[r2SCAN] Lu4Ti3O12 (P-1): volume per atom = 12 Å³/atom
[r2SCAN] CaDy2Te4 (C2/m): volume per atom = 35 Å³/atom
[r²SCAN+rVV10] NaSmCoWO6 (P21): volume per atom = 12 Å³/atom
[r2SCAN] In2SbP (P-4m2): volume per atom = 30 Å³/atom
[r²SCAN+rVV10] CaSi2B2O8 (P-1): volume per atom = 8 Å³/atom; vs lab value: CaSi2B2O8 (Pnma): volume = 10.45 Å³/atom (298 K, diffraction)
[r2SCAN] Mn2Pd4AlSn (R-3m): volume per atom = 15 Å³/atom
[r2SCAN] Cu2CdSiSe3S (Pmn21): volume per atom = 22 Å³/atom
[r²SCAN+rVV10] Nb3Sb2Te5 (I-43m): volume per atom = 24 Å³/atom
[r2SCAN] Ta2GaB (P63/mmc), no spin: volume per atom = 15 Å³/atom
[HSEsol] SnO2 (P3221): volume per atom = 17 Å³/atom; vs lab value: SnO2 (P42/mnm): volume = 11.92 Å³/atom (diffraction)
[PBEsol] LaRuSi3 (I4mm): volume per atom = 18 Å³/atom
[r2SCAN] TlBi2O6 (P-31m): volume per atom = 15 Å³/atom
[r2SCAN] PbDyCuSe3 (Pnma): volume per atom = 24 Å³/atom
[r²SCAN+U] ilmenite-type MnSnO3: volume per atom = 12 Å³/atom; vs lab value: volume = 12.02 Å³/atom (diffraction)
[r²SCAN+rVV10] Ta3Te2 (I4/mmm): volume per atom = 22 Å³/atom
[r²SCAN+U] WSi2O6 (C2/c): volume per atom = 12 Å³/atom
[r2SCAN] Na2SO3 (P-3), no spin: volume per atom = 13 Å³/atom; vs lab value: Na2SO3 (P-3): volume = 13.10 Å³/atom (diffraction)
[r2SCAN] wurtzite ZnSe: volume per atom = 23 Å³/atom; vs lab value: volume = 22.39 Å³/atom (diffraction)
[r²SCAN+rVV10] Ni2CrTe3 (P63/mmc): volume per atom = 20 Å³/atom
[r²SCAN+rVV10] Li2ZrBr6 (P-31m): volume per atom = 27 Å³/atom
[r2SCAN] Ag8Cu8Hg8FeGe7S32 (I-4): volume per atom = 21 Å³/atom
[r2SCAN] Ba3SnN (P63/mmc): volume per atom = 35 Å³/atom
[r²SCAN+rVV10] MgCd2Te3 (Cc): volume per atom = 34 Å³/atom
[r2SCAN] Zr5Sb3O (P63/mcm): volume per atom = 20 Å³/atom
[r2SCAN] Rb24La7ReSb16O48 (Cm): volume per atom = 21 Å³/atom
[r²SCAN+rVV10] wolframite-type MgWO4: volume per atom = 11 Å³/atom; vs lab value: volume = 11.00 Å³/atom (diffraction)
[r2SCAN] Nb54O (P4/mmm), no spin: volume per atom = 18 Å³/atom
[r2SCAN] ZnCo3Fe8O16 (P-4m2): volume per atom = 11 Å³/atom
[r2SCAN] Li2BaSe2 (I4/mmm): volume per atom = 23 Å³/atom
[PBEsol] Ba2IrO4 (I4/mmm): volume per atom = 15 Å³/atom
[r²SCAN+rVV10] UB4 (P4/mbm): volume per atom = 10 Å³/atom; vs lab value: volume = 9.97 Å³/atom (diffraction)
[PBEsol] Ti3Co4Ga (R-3m): volume per atom = 12 Å³/atom